formula, space group, theory, volume [Å³ per atom], observed
Nd4Al2O9, P21/c, r2SCAN+rVV10, 15.0, -
YMgAl, P-62m, DFT (r2SCAN), 23.7, -
Cs2Se3, Cmc2_1, optB86b-vdW, 36.5, volume = 37.86 Å³/atom (diffraction)
Ca2GaSi3, Imm2, DFT (r2SCAN), 20.7, -
PbIn2O5, Pnma, DFT (r2SCAN), 13.4, -
La12Ni6Sb, Im-3, DFT (r2SCAN), 28.3, -
CrMnB2, Amm2, DFT (r2SCAN), 8.4, -
RbAgO, I4/mmm, DFT (r2SCAN), 24.4, volume = 23.74 Å³/atom (diffraction)
RbW2O6, R3m, hybrid DFT (HSE06), 15.1, -
Ti3Co2Ga3, P4/mmm, DFT (r2SCAN), 14.1, -
TaGeSi, P3_212, DFT (r2SCAN), 15.2, -
Ba2HgO3, R-3m, hybrid DFT (HSE06), 22.7, -